Calculated properties

- Sn2Ge5Si in No. 156: LDA energy of formation 0.07 eV per atom
- magnesium metagermanate (MgGeO3) in No. 155, P = 4 GPa: HSE06@PBE calculated smallest direct gap 4.698 eV [observed: MgGeO3 (Pbca) at ambient pressure: optical gap = 5.68 eV (polycrystal, 295 K, diffuse reflectance)]
- Ge2Si3 in No. 44: PBE volume 21.6 Å³ per atom
- RuNi3Si8 in Cmmm: rev-vdW-DF2 (remark: doubtful: it includes the strain energy of another functional's geometry) energy of formation -0.33 eV per atom